Simulation summary

r2SCAN gives MnHg₇Cu₁₆Ge₈S₃₂ (#8) a ΔE_f of -0.40 eV atom⁻¹.
r2SCAN gives Al₅AgS₈ (#216) a ΔE_f of -1.12 eV atom⁻¹.
r2SCAN+U predicts that V₉O₁₇ (#2) has a ΔE_f of -2.48 eV atom⁻¹.
r2SCAN+rVV10 predicts that Ho6FeBi2 (P-62m) has a ΔE_f of -0.52 eV atom⁻¹.
r2SCAN+rVV10 predicts that SrCa2O3 (P-3m1) has a ΔE_f of -3.19 eV atom⁻¹.
r2SCAN predicts that CuAu-ordered GaInSb₂ has a ΔE_f of -0.22 eV atom⁻¹.
r2SCAN+rVV10 predicts that Hg2GeSiP4 (I-4) has a ΔE_f of -0.06 eV atom⁻¹.
r2SCAN gives rutile niobium dioxide (#136) (no spin) a ΔE_f of -2.74 eV atom⁻¹. In experiments on NbO2 (rutile type, P42/mnm), the formation enthalpy is -797 kJ/mol, or -2.75 eV/atom.
r2SCAN+rVV10 predicts that MoNa₃N₃ (#9) has a ΔE_f of -0.56 eV atom⁻¹.
r2SCAN+rVV10 predicts that Bi₄Te₅Se (#8) has a ΔE_f of -0.29 eV atom⁻¹.
HSE06 predicts that LiNbO3-type ZnTiO3 (R3c) has a ΔE_f of -2.50 eV atom⁻¹. When ZnTiO3 (R-3) is measured, the formation enthalpy is -309.1 kcal/mol (298 K).
revTPSS gives W₅Nb (#65) a ΔE_f of -0.05 eV atom⁻¹.
r2SCAN+rVV10 gives Zn₄Ti (#87) (no spin) a ΔE_f of -0.03 eV atom⁻¹.
r2SCAN+rVV10 predicts that K3BiTe3 (P213) has a ΔE_f of -0.95 eV atom⁻¹.
HSE06 gives CuNaO (#139) a ΔE_f of -1.04 eV atom⁻¹.
r2SCAN gives BaSrCaMoO6 (F-43m) a ΔE_f of -2.92 eV atom⁻¹.
r2SCAN+rVV10 predicts that PdLaSr (#63) has a ΔE_f of -0.51 eV atom⁻¹.
r2SCAN+rVV10 predicts that aluminum selenide (#164) has a ΔE_f of -0.91 eV atom⁻¹. Experimentally, Al2Se3 (phase not stated) has a formation enthalpy of -540 kJ/mol (298 K).
r2SCAN predicts that diniobium nitride (#62) has a ΔE_f of -0.98 eV atom⁻¹. Experimentally, Nb2N (phase not stated) has a formation enthalpy of -61.1 kcal/mol (298 K).
r2SCAN predicts that beta-strontium uranate has a ΔE_f of -3.43 eV atom⁻¹. As measured, it has a formation enthalpy of -1985 kJ/mol (calorimetry).
r2SCAN gives Nb₁₆V₁₅O₈₀Se (#8) a ΔE_f of -2.65 eV atom⁻¹.
r2SCAN predicts that Ni₈Zr₃Mg (#160) has a ΔE_f of -0.40 eV atom⁻¹.
r2SCAN gives SnNbTi₂ (#225) a ΔE_f of -0.29 eV atom⁻¹.
r2SCAN gives CrIn₃₁O₃₂ (#107) a ΔE_f of -1.55 eV atom⁻¹.
r2SCAN gives Pd₃MnGe₂ (#189) a ΔE_f of -0.45 eV atom⁻¹.
r2SCAN+rVV10 predicts that AuK₃I₆ (#14) has a ΔE_f of -1.02 eV atom⁻¹.
r2SCAN predicts that AuRh₂Ce (#225) has a ΔE_f of -0.55 eV atom⁻¹.
r2SCAN gives Mg₂As₂O₇·2H₂O (#14) a ΔE_f of -1.71 eV atom⁻¹.
r2SCANh predicts that B16As8P7N (I-4) has a ΔE_f of -0.26 eV atom⁻¹.
r2SCAN gives Pt7B3 (P63mc) a ΔE_f of -0.18 eV atom⁻¹.
r2SCAN+rVV10 predicts that Ge₄TeSe₃ (#160) has a ΔE_f of -0.13 eV atom⁻¹.
r2SCAN gives Zr6NiSb2 (P-62m) a ΔE_f of -0.65 eV atom⁻¹.